SrGaAlSe₄ (No. 125); r2SCAN+rVV10; compression modulus 36 GPa
SrPdSn₃ (No. 107); r2SCAN meta-GGA; heat of formation -0.59 eV/atom
cobalt arsenic sulfide (CoAsS) (No. 198); r2SCAN meta-GGA; net magnetic moment μ 0.00 μB per atom
TiTe5 (Cmcm), (021) surface; DFT-LDA; surface energy per unit area 0.24 J/m^2
Hf₃N₂(001) slab (No. 71); the study of adsorption in HSE06+D4 (starting from r2SCAN's structures); energy change on oxygen adsorption using the HSE06 hybrid functional with Grimme's D4 dispersion -2.90 eV
Ag2ZnIn2S5 (I-42d); DD-r2SCANH with spin-orbit coupling; DD-r²SCANH direct–fundamental gap difference Eg,dir − Eg 0.00 eV
Ag32Sn7RuSe32 (Cm); r2SCAN+rVV10; heat of formation -0.18 eV/atom
TiNiCu (No. 107); r2SCAN meta-GGA; calculated bandgap energy 0.00 eV
SrY₂Si₃O₁₀ (No. 2); r2SCAN+rVV10; density 4.17 g/cm3; ΔE vs. competing phases -9 meV/atom; energy of cohesion 6.84 eV/atom
NaCaTa₂O₆(110) slab (No. 65); r2SCAN meta-GGA (remark: perhaps lowered by a distortion); surface energy per unit area 1.12 J/m^2
Ti4Al3C6 (P63/mmc); r2SCANh; heat of formation -0.68 eV/atom
Mg₃Si₄O₁₀(O₂) (No. 9); G0W0@r2SCAN; bandgap calculated with G0W0 7.74 eV
Ag₁₆PtTa₁₅O₄₈ (No. 148); r2SCAN meta-GGA; highest magnetic moment on any atom 0.12 μ_B; μ_0M_s 0.01 T; energy change from FM to the most stable non-FM ordering 7 meV per magnetic atom
perovskite GdTiO₃; HSE06 hybrid DFT; calculated bandgap energy 2.06 eV
TmBi₂O₄Br (No. 123); r2SCAN meta-GGA; mean atomic volume 17.1 A^3/atom; vs experimental value: volume = 16.95 Å³/atom (diffraction)
AgHg₂BS₄(110) slab (No. 31); r2SCAN+rVV10; surface energy per unit area 0.35 J/m^2
ZrMnIr (No. 63); r2SCAN meta-GGA; calculated bandgap energy 0.00 eV
LiRu3Al4 (Pmmm), (112) surface; r2SCAN meta-GGA; surface energy per unit area 2.02 J/m^2
LaSc₃Te₆ (No. 11); r2SCAN+rVV10; heat of formation -1.53 eV/atom
Ta₆W₃Re(10-2) slab (No. 11); the study of adsorption in HSE06 (starting from r2SCAN's structures); Ead of O using HSE06 -2.505 eV
ordered Hg₀.₈Cd₀.₂Se (No. 119); DFT (PBEsol); net magnetic moment μ 0.00 μB per atom
BaNi12B6 (R-3m), interstitial F; r2SCAN meta-GGA; F binding energy (one added atom) 0.76 eV; relaxation volume of one F interstitial 11.1 Å³; difference in total cell magnetic moment (with minus without one interstitial F atom) 0.00 μ_B
Sr2La2O5 (Cmce); a search for hops corrected in HSE06 (with a learned potential, which alone relaxed some or all structures) (remark: here with no correction for the supercell's size); O vacancy migration barrier along the lowest-energy path (HSE06) 0.69 eV
MnIr₃Al₄(111) slab (No. 47); r2SCAN meta-GGA; E_vac − EF 4.25 eV